Q: What does r2SCAN give for MnZrO3 in R-3?
A: The theoretical bandgap is 2.84 eV.

Q: What does HSEsol give for chalcopyrite AgGaSe2 (in the NaGaSe2 lattice)?
A: The theoretical bandgap is 0.99 eV.
Experiment gives unstrained AgGaSe2 (chalcopyrite, I-42d) a band gap of 1.8 eV (298 K).

Task: estimate the LDA result for rutile HfO2 (uniaxially strained by +3% along [110]).
Answer: theoretical bandgap 3.68 eV
Experiment gives unstrained HfO2 (amorphous) a band gap of 5.7 eV (electron energy loss spectroscopy).

Q: What does r2SCAN give for LiCuB2C2 in Imm2 (uniaxially strained by +1.6% along [001])?
A: The theoretical bandgap is 0.00 eV.

Task: estimate the PBE+D3(BJ) result for Sn3SiO8 in Pmm2.
Answer: theoretical bandgap 1.16 eV

Task: estimate the LDA result for InGaAsSb in R3m (+1.5% strain along [11-20], no Poisson relaxation).
Answer: theoretical bandgap 0.00 eV

Task: estimate the PBE result for IrPtSi2 in P21/m (-1% isotropic strain within the (010) plane).
Answer: theoretical bandgap 0.00 eV

Q: What does PBE give for TiSnO in P3m1?
A: The theoretical bandgap is 0.00 eV.

Q: What does WC give for Mo7CrN8 in P3m1 (+2.4% isotropic strain within the (0001) plane)?
A: The theoretical bandgap is 0.00 eV.

Task: estimate the PW91 result for Cd3HgZnS5 in Cm.
Answer: theoretical bandgap 0.82 eV

Task: estimate the GW (G0W0@PBE) result for InAlSb2 in P-4m2.
Answer: theoretical bandgap 1.14 eV

Task: estimate the PBE result for CoNiB in Ima2 (-0.5% isotropic strain within the (001) plane).
Answer: theoretical bandgap 0.00 eV

Task: estimate the HSE06@PBE result for PbZrO3 in P4mm.
Answer: theoretical bandgap 3.19 eV

Task: estimate the B3LYP result for Sc2GaAlO6 in Cm (in the In2GaAlO6 lattice).
Answer: theoretical bandgap 4.83 eV

Task: estimate the GW (G0W0@PBE) result for rock-salt LiBr.
Answer: theoretical bandgap 7.17 eV
Experimentally, it has a band gap of 7.6 eV (rock salt, mostly low-temperature values).

Task: estimate the PBEsol+D3(BJ) result for AlB2N3 in P-6m2.
Answer: theoretical bandgap 0.00 eV

Task: estimate the HSEsol result for YSc2InN4 in Pmm2 (+2.4% isotropic strain within the (001) plane).
Answer: theoretical bandgap 1.72 eV

Task: estimate the HSEsol result for In3AlGa2P3As3 in P31m.
Answer: theoretical bandgap 0.60 eV

Task: estimate the PBE result for a sheet of TaS2 (+4% biaxial strain in its plane).
Answer: theoretical bandgap 0.00 eV

Task: estimate the PBEsol result for SnSiO4 in P63mc.
Answer: theoretical bandgap 2.75 eV

Task: estimate the LDA result for ZnTe in P63mc (-1% isotropic strain within the (0001) plane).
Answer: theoretical bandgap 1.14 eV
Measurements on unstrained ZnTe (cubic, F-43m) find a band gap of 2.26 eV (300 K).

Task: estimate the r²SCAN+D3(BJ)-ATM result for BaSrTi2O6 in R3m (+2% isotropic strain within the (0001) plane).
Answer: theoretical bandgap 2.70 eV
When Ba0.5Sr0.5TiO3 (alloy, Pm-3m) is measured, the optical gap is 3.96 eV (film).

Task: estimate the PBEsol result for CaMgMn2Bi4 in Pmm2 (under 4 GPa).
Answer: theoretical bandgap 0.00 eV

Task: estimate the r2SCAN result for LiReO4 in Fd-3m.
Answer: theoretical bandgap 4.58 eV

Q: What does GW (G0W0@LDA) give for Mg2AsCl in P3m1 (+2.4% biaxial strain in the (0001) plane, other dimensions held)?
A: The theoretical bandgap is 2.01 eV.

Q: What does GLLB-SC give for Ta2O5 in I4/mmm (under 1.5 GPa)?
A: The theoretical bandgap is 3.78 eV.
Measurements on Ta2O5 (phase not stated) at ambient pressure find a band gap of 3.9 eV.

Q: What does PBEsol give for Al3TaO7 in C2221?
A: The theoretical bandgap is 2.85 eV.

Task: estimate the PBEsol result for TaMoN in P4/nmm.
Answer: theoretical bandgap 0.00 eV

Q: What does HSEsol give for cubic SrHfO3 in Pm-3m?
A: The theoretical bandgap is 5.20 eV.
Measurements on it find a band gap of 6.1 eV (cubic perovskite).

Task: estimate the LDA result for RuAl2 in P-3m1 (in the CoAl2 lattice).
Answer: theoretical bandgap 0.00 eV
Experiment gives unstrained RuAl2 (Fddd) a band gap of 0.3 eV (polycrystal, 95% dense, Arrhenius fit of resistivity above 500 K).

Task: estimate the PBE+D3 result for GaS in R3m (in the GaSe lattice).
Answer: theoretical bandgap 0.80 eV
When GaS (3-layer polytype, R3m) is measured, the band gap is 2.53 eV (nanostructure, optical).

Q: What does WC give for BiSbSTe2 in R3m?
A: The theoretical bandgap is 0.47 eV.